Computed values

Calculations on trigonal Zr2Hf2PtSe10 (No. 156) (-1.5% [11-20] uniaxial strain) with rev-vdW-DF2 yield a theoretical Eg of 0.00 eV.
Calculations on orthorhombic BaAu2P4 (No. 70) with r²SCAN yield a volume per atom of 23.2 Å^3/atom. In experiments on it, the volume is 22.54 Å³/atom (293 K, diffraction).
With r²SCAN+rVV10, we obtain for Ta6WSi (Pm-3) a volume per atom of 17.1 Å^3/atom.
Calculations on rhombohedral KHCl2 (No. 166) with BEEF-vdW yield an elastic stiffness constant C11 of 13.00 GPa, an elastic stiffness constant C12 of 8.98 GPa, an elastic stiffness constant C13 of 11.34 GPa, an elastic stiffness constant C33 of 27.38 GPa and an elastic stiffness constant C44 of -0.05 GPa.
Calculations on hexagonal Fe6GaGe (No. 187) with SevenNet-l3i5 (machine-learned potential) yield a volume per atom of 12.2 Å^3/atom.
With HSE, we obtain for Cu2HgSiSeTe3 (Cm) a theoretical Eg^dir of 0.780 eV.
Calculations on tetragonal ordered InP0.4As0.6 (No. 119) with r²SCAN yield a volume per atom of 27.4 Å^3/atom.
With DFT-LDA, we obtain for tetragonal In2O2Te (No. 139) an electronic density of states near the Fermi level (within about 0.2 eV) of 0.211 states/eV per atom.
Calculations on tetragonal C6H8FNTe2 (No. 76) with HSE06+D3 yield a ρ of 2.818 g cm⁻³, an average nearest-neighbor distance ⟨dNN⟩ of 1.218 angstrom, a lattice parameter along the a axis of 7.265 angstrom, a cell parameter along the c axis of 16.45 angstrom and a Te-site bond length averaged over the 2 nearest neighbours of 2.151 angstrom.
With MACE-MPA-0 (machine-learned potential), we obtain for tetragonal HfPd8 (No. 139) a formation energy from the elements of -0.44 eV atom⁻¹.
With r²SCAN+D3(BJ), we obtain for monoclinic C6H6FNO (No. 4) a volume per atom of 10.2 Å^3/atom.
With HSE, we obtain for tetragonal Ga4SnSb2Se (No. 121) a conduction-band effective mass of 0.04 mₑ.
Calculations on monoclinic Ba2BiSb3S8 (No. 8) with r²SCAN+D3(BJ) yield a ρ of 4.715 g cm⁻³, an average nearest-neighbor distance ⟨dNN⟩ of 2.549 angstrom, a lattice parameter along the a axis of 21.55 angstrom, a b of 5.420 angstrom, a cell parameter along the c axis of 6.673 angstrom and an angle between the a and c axes of the conventional cell of 92.58 deg.
Calculations on triclinic KPH (No. 1) (-3% [100] uniaxial strain) with GW (G0W0@r²SCAN) yield a theoretical Eg of 3.45 eV.
With MS0, we obtain for tetragonal Hf8Ru3Au (No. 123) a volume per atom of 18.5 Å^3/atom.
Calculations on orthorhombic aluminum orthoniobate (No. 18) (biaxial ε∥ = -0.5%, (100) plane) with optPBE-vdW yield a strain energy per atom of 0.633 meV per atom and an avg. in-plane stress (+ = tension) of -1.687 GPa.
With r²SCAN, we obtain for monoclinic In2Si2S5O (No. 8) (same cell size and shape as Al2Si2S5O) a theoretical Eg^dir of 1.758 eV.
With optB88-vdW, we obtain for Au2SnBi (P3m1) an electronic density of states near the Fermi level (within about 0.4 eV) of 0.400 states/eV per atom.
Calculations on La2PdAuAg4 (P1) (P1 order with 33% unlike pairs) with SOGGA yield a theoretical Eg of 0.00 eV.
With GGA-PBEsol, we obtain for CuAu-ordered CuInS2 (P-4m2) a formation energy from the elements of -0.51 eV atom⁻¹. In experiments on CuInS2 (I-42d), the formation enthalpy is -222 kJ/mol (give or take 0.034, from 902 to 1,110 K, by Knudsen-cell mass spectrometry).
With r²SCAN, we obtain for In6GaP7 (R3) a theoretical Eg of 1.17 eV.
Calculations on orthorhombic RuNiCu (No. 44) (P = 10 GPa) with WC yield an electronic density of states near the Fermi level (within about 0.2 eV) of 1.437 states/eV per atom and a ⟨vF⟩ of 2.128 10⁵ m/s.
With r²SCAN+rVV10, we obtain for triclinic C20H16Cl4Cu4As4 (No. 2) (remark: doubtful) a conduction-band effective mass of 4.22 mₑ.
With AM05, we obtain for orthorhombic Ba2HfOS3 (No. 71) an arithmetic mean of the Voigt and Reuss shear moduli of 36.22 GPa, a Young's modulus (Voigt–Reuss–Hill average) of 93.81 GPa, a polycrystalline Poisson's ratio ν (Hill average) of 0.295, a polycrystalline longitudinal elastic wave velocity vl of 4.691 km s⁻¹ and a polycrystalline transverse sound velocity of 2.529 km s⁻¹.
Calculations on BAlN2 (Pca21) (-1.5% biaxial strain in the (001) plane) with GGA-PBEsol yield a theoretical Eg of 4.56 eV.
Calculations on tetragonal CuFeBi (No. 129) (+1.6% [001] uniaxial strain) with GGA-PBEsol yield an electronic density of states near the Fermi level (within about 0.2 eV) of 0.404 states/eV per atom, a spin polarisation in the vicinity of the Fermi level of -7.80 %, a largest atomic spin magnetic moment of 2.485 μ_B, an orbital moment m_orb of the most strongly magnetic element of 0.116 μ_B, a strain energy per atom of 0.890 meV per atom and a uniaxial stress (+ tensile, − compressive) of 1.151 GPa.
With HSE, we obtain for monoclinic ZnN6 (No. 5) an onset energy of strong light absorption (abs. coeff. 10/μm) of 5.207 eV, a 589 nm reflectivity of 9.800 %, an index of refraction at 589 nm of 1.911, a k at 589 nm of 0.000, an index of refraction at 193 nm of 2.913 and a k at 193 nm of 1.435.
Calculations on cubic MnHg3Se4 (No. 215) (biaxial ε∥ = +1%, (111) plane) with HSE yield a net spin moment of 0.62 μB per atom.
Calculations on rhombohedral TaCo3 (No. 166) with BEEF-vdW yield a formation energy from the elements of -0.20 eV atom⁻¹.
With rev-vdW-DF2, we obtain for Ga2Zn2O5 (P-3m1) a formation energy from the elements of -1.69 eV atom⁻¹.
Calculations on orthorhombic SrTaNO2 (No. 26) with r²SCAN yield an onset energy of strong light absorption (abs. coeff. 10/μm) of 3.131 eV, an index of refraction at 589 nm of 2.752, a k at 589 nm of 0.204 and an index of refraction at 193 nm of 1.964.
With HSE, we obtain for tetragonal lanthanum cobaltate (No. 127) a theoretical Eg^dir of 2.589 eV and a largest atomic spin magnetic moment of 0.028 μ_B. As measured, LaCoO3 (rhombohedral distorted perovskite, R-3c) has a band gap of 0.6 eV.